Simulation summary

When GeSi₄C₅ (#119) is calculated with HSE, the theoretical band-gap energy is 2.25 eV.
We ran GGA-PBEsol on alpha-OsP₄ and found that its θ_D^el is 548.3 K.
We ran MACE-MPA-0 (machine-learned potential) on zinc-blende InP (F-43m) (+5.4% shear strain between [001] and [110]) and found that its ΔE vs. the undeformed cell is 9.439 meV per atom and its shear stress is 2.098 GPa.
When MgHg₃SSe₂Te (#8) (+2.4% biaxial strain in the (100) plane, other dimensions held) is calculated with SevenNet-l3i5+D3(BJ) (machine-learned potential), the ΔE vs. the undeformed cell is 10.23 meV per atom and the average in-plane stress (σ_xx + σ_yy)/2 (tensile > 0) is 2.233 GPa.
We ran DFT-LDA on NbVRh₄Sn₂ (#65) (remark: not the ground state) and found that its N(E) within ~0.4 eV of E_F is 0.801 states/eV per atom, its spin polarisation of the electronic states near the Fermi level is 35.05 % and its max. atomic spin moment m_s is 1.436 Bohr magnetons.
When Y₄RuCo (#97) is calculated with r2SCAN+rVV10, the V/N is 23.6 Å3/atom.
When open-framework Si (Si24) (Cmcm) (+2.25% shear strain between [010] and [001]) is calculated with SevenNet-0 (machine-learned potential), the ΔE vs. the undeformed cell is 0.750 meV per atom and the shear stress is 0.485 GPa.
We ran WC on Ti₂Ru (#164) and found that its N(E) within ~0.2 eV of E_F is 1.044 states/eV per atom, its spin polarisation of the electronic states near the Fermi level is -2.99 % and its max. atomic spin moment m_s is 0.569 Bohr magnetons.
When Mg₂ZnO₃ (#139) (-1.6% uniaxial strain along [001]) is calculated with rigid-ion Morse (force field), the V/N is 9.3 Å3/atom.
When BaAu₂SiTe₃Se (#8) is calculated with DFT-LDA, the theoretical smallest direct gap is 0.554 eV.
We ran GGA-PBEsol on KCaSb (P63/mmc) and found that its V/N is 31.1 Å3/atom.
We ran PET-OMat-S (machine-learned potential) on Rb₂TeBr₄ (#139) and found that its formation energy per atom is -1.29 eV/atom.
We ran HISS on CuVO₃ (#63) (remark: doubtful) and found that its theoretical band-gap energy is 2.03 eV.
When CuAu-I-type MnPt is calculated with MS-PBEl, the theoretical band-gap energy is 0.00 eV. Experimentally, it has a band gap of 0 eV (metallic, no gap).
When NiCuN (P4/nmm) (at 12 GPa) is calculated with HISS (remark: doubtful: it relaxed to a cell whose proportions differ from the given one's by over 8%), the wavenumber of the lowest-lying optical phonon at the Brillouin zone centre (negative if imaginary) is 17.32 cm^-1.
We ran PET-MAD-S 1.6 (machine-learned potential) on In₄LaY (#216) and found that its longitudinal wave velocity of the polycrystalline aggregate is 3.805 km/s, its v_t (polycrystal) is 2.109 km/s and its θ_D^el is 234.8 K.
When Ru4PtNi (Cmmm) is calculated with r²SCAN, the θ_D^el is 479.0 K.
When TaGa2Al3 (P-4m2) is calculated with LDA (VWN), the theoretical band-gap energy is 0.00 eV.
We ran GGA-PBEsol on CdIn₂GeO₆ (#148) (remark: doubtful) and found that its low-frequency dielectric constant is 15.0.
When CaZr₂Pd₂ (#139) is calculated with HISS, the theoretical band-gap energy is 0.00 eV.
When MoPd₃ (#194) is calculated with PET-OMAD-S (machine-learned potential), the elastic constant C44 is 67.78 GPa, the maximum zone-centre phonon frequency ω_max of the modelled cell is 232.4 cm^-1, the VRH Poisson's ratio is 0.330, the longitudinal wave velocity of the polycrystalline aggregate is 5.348 km/s, the v_t (polycrystal) is 2.693 km/s and the θ_D^el is 368.1 K.
We ran GGA-PBEsol on Au₂Pd₂In (#12) and found that its wavenumber of the lowest-lying optical phonon at the Brillouin zone centre (negative if imaginary) is 87.68 cm^-1, its EPC constant λ is 0.211 and its electron mean free path at 300 K is 20.16 nm.
We ran TPSS on Ta₄InGeN₂ (#187) (remark: doubtful: it includes the strain energy of another functional's geometry) and found that its formation energy per atom is -0.50 eV/atom.
We ran GGA-PBEsol on Rb₂LiIrBr₆ (#164) and found that its wavenumber of the lowest-lying optical phonon at the Brillouin zone centre (negative if imaginary) is 22.92 cm^-1, its average electronic part of the relative permittivity is 3.607, its n_∞ (orientational average) is 1.899 and its optical anisotropy Δn (n_e − n_o) is -0.021.